Calculated properties

Calculations on HfSnO4 (space group P-4m2) (lattice parameters set to HfTiO4 values) with PBE (remark: without LO-TO splitting) yield a top optical phonon of 730 cm⁻¹.
Calculations on NaLiAl2O4 (space group Pc) (-1% biaxial strain in the (100) plane) with HSE06@PBE yield a calculated band gap of 5.83 eV.
Experiment gives MgS (Fm-3m) a volume of 17.61 Å³/atom (diffraction). Calculations on B4 MgS with PBEsol yield a volume of 22.5 Å³ per atom.
With PBEsol, we obtain for Ni5S8 (space group C2/m) (under biaxial strain of +1% in the (001) plane) a density of states within about 0.4 eV of the Fermi level of 0.580 states/eV per atom.
Calculations on Sn2PbSi5 (space group Cmm2) (under biaxial strain of +1% in the (001) plane) with LDA yield a density of states within about 0.2 eV of the Fermi level of 0.058 states/eV per atom.
Calculations on AuCuSn2 (space group P-6m2) with PBEsol yield a density of states within about 0.2 eV of the Fermi level of 0.337 states/eV per atom.
With rev-vdW-DF2, we obtain for ZrHf3S4Se4 (space group P3m1) a density of 6.231 g/cm³, a mean distance to the nearest neighbour of 2.602 Å, a lattice constant a of 3.682 Å, a lattice constant c of 24.31 Å and a mean distance from the Hf site to its 6 nearest neighbours of 2.592 Å.
With GW (G₀W₀@PBE), we obtain for InAlO3 (space group R32) (under biaxial strain of +1% in the (0001) plane) a calculated smallest direct gap of 4.396 eV.
Calculations on TiNbTa2Si8 (space group C222) with PBEsol yield a density of states within about 0.4 eV of the Fermi level of 0.317 states/eV per atom.
In the lab, LiNbO3 (R3c) at ambient pressure shows a smallest direct gap of 3.8 eV (single crystal, optical absorption). Calculations on paraelectric LiNbO3 (under an applied pressure of 16 GPa) with PBEsol yield a calculated smallest direct gap of 2.797 eV.
Calculations on LiGaAsCl (space group I212121) (under an applied pressure of 3 GPa) with HSE06@PBE (remark: doubtful: the step to a band edge, which was taken from another method's bands, may not hold here) yield a calculated band gap of 1.77 eV.
Calculations on LuPdIn (space group P-62m) (under biaxial strain of +2% in the (0001) plane) with optB88-vdW yield a density of states within about 0.2 eV of the Fermi level of 0.654 states/eV per atom.
Calculations on CaGa4O7 (space group C2/c) (+1% biaxial strain in the (001) plane) with PBE yield a longest distance from Ca to its first shell of neighbours of 2.408 Å and a strain normal to the (001) plane of -0.792 %.
With PBE, we obtain for La4Y2O9 (space group C2/m) (under biaxial strain of +3% in the (001) plane) (remark: doubtful) a hole mass (harmonic mean over directions) of 3.965 m_e.
Calculations on CsCl-type LiAu (space group Pm-3m) (+3% biaxial strain in the (111) plane) with PW91 yield a volume of 16.2 Å³ per atom.
With PBE, we obtain for BaSrTi2O6 (space group Pmm2) a volume of 12.8 Å³ per atom.
With SCAN, we obtain for Ga3Al3AsP5 (space group P1) (+4.5% shear strain between [100] and [001]) a calculated smallest direct gap of 1.590 eV.
Calculations on Ba3GeTe4 (space group Pm-3m) with RPBE yield a lowest optical phonon at the zone centre (negative if imaginary) of -136.8 cm⁻¹.
Calculations on Ag3Cu3Sn2 (space group R-3m) with PBEsol yield a density of states within about 0.2 eV of the Fermi level of 0.244 states/eV per atom.
With MACE-MPA-0 (machine-learned potential), we obtain for Sn2GeSi3N8 (space group Pm) (-2% biaxial strain in the (001) plane) an energy relative to the unstrained cell of 6.866 meV/atom and a mean in-plane stress, positive in tension of -4.269 GPa.
With PET-MAD-S 1.6 (machine-learned potential), we obtain for TaWCN (space group Pmn21) an energy of formation of -0.66 eV per atom.
Calculations on inverse Heusler Mn2CoAl (space group F-43m) with MACE-MPA-0 (machine-learned potential) yield an energy of formation of -0.25 eV per atom.
Calculations on ordered In0.5Al0.5Sb (space group Cm) (under biaxial strain of -1.5% in the (010) plane) with PET-MAD-S 1.6 (machine-learned potential) yield a volume of 31.5 Å³ per atom.
With PBEsol, we obtain for In2PAs (space group P3m1) (+1% biaxial strain in the (0001) plane) (remark: without LO-TO splitting) a top optical phonon of 315 cm⁻¹.